## TeO2 [P212121, orthorhombic]
HSE06 results
calculated band gap: 4.07 eV
observed: TeO2 (P41212): optical gap = 3.69 eV (from a Tauc plot for an indirect gap, at room temperature, by diffuse reflectance, on a powder)

## BaTa2O6 [Pbam]
r²SCAN results
bulk modulus: 137 GPa

## CuAuS [Cmme, orthorhombic]
HSE06 results
calculated least direct gap: 2.75 eV
density: 7.14 g/cm³
energy above competing phases: 5 meV/atom

## CuPt-ordered InGaP2 [R3m]
AMSET without the carriers' screening of phonons (r2SCAN's bands fitted to HSE06's, with spin-orbit coupling) results
share of polar phonons in the pure crystal's scattering of holes at 600 K: 89 %
ratio of the best axis's peak power factor with holes at 600 K by AMSET to the worst axis's at that doping: 1.5
peak power factor with holes at 600 K by AMSET along the best axis: 32.1 μW/(cm K²)
conductivity with 10¹⁹ holes per cm³ at 600 K by AMSET: 76 S/cm
mobility with 10¹⁹ holes per cm³ at 600 K by AMSET: 47 cm²/(V s)

## Ir2HfSi [Cmcm]
r²SCAN results
ratio of the second-greatest to the greatest of the three principal plasma energies: 0.58
share of sunlight that a flat surface absorbs: 48 %
transmittance of daylight through a film 200 nm thick: 0.00 %
plasmonic quality −ε1/ε2 at 555 nm: 0.00
reflectance at 555 nm: 49 %
contrast of the reflectance between polarisations at 555 nm: 3 points

## MgZn2Sb2 [P-3m1]
optB86b-vdW results
energy of formation: -0.12 eV per atom

## Bi4InSe7 [P-3m1, trigonal]
r2SCAN+rVV10 results
resistivity times mean free path: 43.7 10⁻¹⁶ Ω m²
resistivity times mean free path, along the best axis: 31.8 10⁻¹⁶ Ω m²
resistivity times mean free path, along the worst axis: 174.5 10⁻¹⁶ Ω m²
spin polarisation of the current, negative for the minority spin: 0.00 %

## CdAlBiTe [R3m, rhombohedral]
B3LYP results
calculated band gap: 0.56 eV

## PtSeO4 [P42/m, tetragonal]
r²SCAN results
density: 6.30 g/cm³
energy above competing phases: 209 meV/atom
cohesive energy: 3.75 eV/atom

## AlAsO3 [R-3, rhombohedral]
HSE06 results
calculated least direct gap: 5.73 eV

## chalcopyrite BeSnAs2 [I-42d]
a model fitted to full electron-phonon transport (PBEsol, on bands fitted to HSE06's, with spin-orbit coupling) results
best power factor with holes, as a mean over directions, by a model fitted to full matrix elements: 21 μW/(cm K²)
best power factor with electrons, as a mean over directions, by a model fitted to full matrix elements: 20 μW/(cm K²)

## Li2CdTiO4 [I-42m, tetragonal]
r²SCAN results
density: 4.16 g/cm³
energy above competing phases: 59 meV/atom

## MnIr8 [I4/mmm, tetragonal]
r²SCAN results
volume: 14.1 Å³ per atom

## Y2CuGe4O12 [P-1]
HSE06 results
calculated band gap: 4.30 eV

## LiBaGe2 [Pnma]
r²SCAN results
net moment: 0.00 μB per atom

## Tl3AuO6 [P-1, triclinic]
r2SCANh results
volume: 13.5 Å³ per atom

## AlF3 [Pm-3m], (110) surface
r²SCAN results
surface energy: 1.03 J/m²

## Hf4C3N [R-3m, rhombohedral]
r²SCAN results
density: 12.91 g/cm³
energy above competing phases: 9 meV/atom
cohesive energy: 8.03 eV/atom
states at Fermi level: 0.14 per eV per atom

## CaTeO4 [Pbcn, orthorhombic]
r2SCANh results
static permittivity: 8.8

## Ba3ThTe7 [Imm2, orthorhombic]
r2SCAN+rVV10 results
lattice thermal conductivity in its best direction at 300 K by the Boltzmann equation in r2SCAN: 0.80 W/(m K)

## Cu5Ag2 [I4/mmm, tetragonal]
r²SCAN results
density: 9.63 g/cm³
energy above competing phases: 59 meV/atom
cohesive energy: 3.54 eV/atom
states at Fermi level: 0.28 per eV per atom

## CuMg2AlSe4 [I-4]
r2SCAN+rVV10 results
shear modulus: 22 GPa
Young's modulus: 59 GPa

## CaSn(BO3)2 [R-3]
r²SCAN results
bulk modulus: 129 GPa

## Li3Ba2AgBi4 [P-4m2, tetragonal]
Eliashberg theory (on r2SCAN's linear response, with PBEsol's spin-orbit correction) results
Sommerfeld coefficient γ in r2SCAN, with any correction for spin-orbit coupling: 11.46 mJ/(mol K²)
superconducting temperature by anisotropic Eliashberg theory in r2SCAN, with any correction for spin-orbit coupling: 1.0 K
electron-phonon coupling λ: 0.41
superconducting temperature by isotropic Eliashberg theory: 0.2 K
London penetration depth without defects in r2SCAN, with any correction for spin-orbit coupling: 66 nm
coherence length without defects in r2SCAN, with any correction for spin-orbit coupling: 4064 nm

## CoGe2(311) surface [Cmce, orthorhombic], non-spin-polarized
r²SCAN results
surface energy: 1.22 J/m²

## CaZrMn4Si4 [P4/mmm, tetragonal]
r²SCAN results
energy of formation: -0.51 eV per atom

## MgHgTe2 [I-42d, tetragonal], temperature: 600, bands: hse06, carriers: electrons, doping: 19
r2SCAN's bands fitted to HSE06's (with spin-orbit coupling) results
band gap of the bands used, in HSE06 with spin-orbit coupling: 1.37 eV

## NaCuO [I4/mmm, tetragonal]
the Bethe-Salpeter equation for an X-ray absorption spectrum (on r2SCAN's bands) results
cross-section at the first peak of the O K edge by the Bethe-Salpeter equation: 2.14 Mb

## MAX-phase V2GaN
GGA-PBEsol results
volume: 11.4 Å³ per atom

## FeCo4Al3 [Im-3m, cubic], start: r²SCAN
G0W0@r2SCAN results
lifetime of electrons at 2 eV by G0W0: 8.3 fs
inelastic mean free path of electrons at 2 eV by G0W0: 2.7 nm
lifetime of holes at 2 eV by G0W0: 4.0 fs
inelastic mean free path of holes at 2 eV by G0W0: 0.6 nm
inelastic mean free path of electrons at 5 eV by G0W0: 1.3 nm
ratio of majority to minority electrons' paths at 2 eV by G0W0: 3.98

## CdZnTeSe [R3m]
Boltzmann equation in r2SCAN+rVV10 results
share of the lattice thermal conductivity that is tunnelling between modes at 300 K by the Boltzmann equation in r2SCAN: 1.06 %
ratio of the best direction's lattice thermal conductivity to the worst's at 300 K by the Boltzmann equation in r2SCAN: 1.13
lattice thermal conductivity in its worst direction at 300 K by the Boltzmann equation in r2SCAN: 6.23 W/(m K)
mean width of the phonons, as a share of their frequency, at 300 K by the Boltzmann equation in r2SCAN: 1.88 %
mean lattice thermal conductivity in r2SCAN with dispersion forces at 300 K: 6.76 W/(m K)

## rutile-type FeF2
r²SCAN results
net moment: 0.00 μB per atom
observed: FeF2 (amorphous): saturation moment per atom = 1.3 μB (film, approximate; saturated at high field, below 21 K, magnetization)